Computed values

Compound  Symmetry  System  Method  Volume [Å³/atom]  measured
orthorhombic MgGeSb₂  Pna2₁  -  r²SCAN  31.5  -
B3 AlSb  -  -1.6% axial strain in the [110] direction  PBEsol  28.9  unstrained AlSb (F-43m): volume = 28.86 Å³/atom (diffraction)
Y3PbVO8  Cmcm  -  PBE+U  14.6  -
cubic Ag  Fm3̄m  -  r²SCAN  17.3  volume = 17.06 Å³/atom (diffraction)